Computed values

α-Sn (Fd-3m) | PBE | cell volume per atom: 36.8 Å^3/atom; vs lab value: volume = 34.19 Å³/atom (diffraction)
NbN (P63mc) | r2SCAN | cell volume per atom: 13.1 Å^3/atom; vs lab value: NbN (Fm-3m): volume = 10.52 Å³/atom (diffraction)
ordered Hf₀.₅Ti₀.₅Si₂ (Amm2), +2% uniaxial strain along [100] | PBEsol | cell volume per atom: 15.1 Å^3/atom
ordered Hf₀.₅Zr₀.₅N (P4/mmm), +0.8% biaxial strain in the (001) plane | PET-MAD-S 1.6 (machine-learned potential) | cell volume per atom: 12.1 Å^3/atom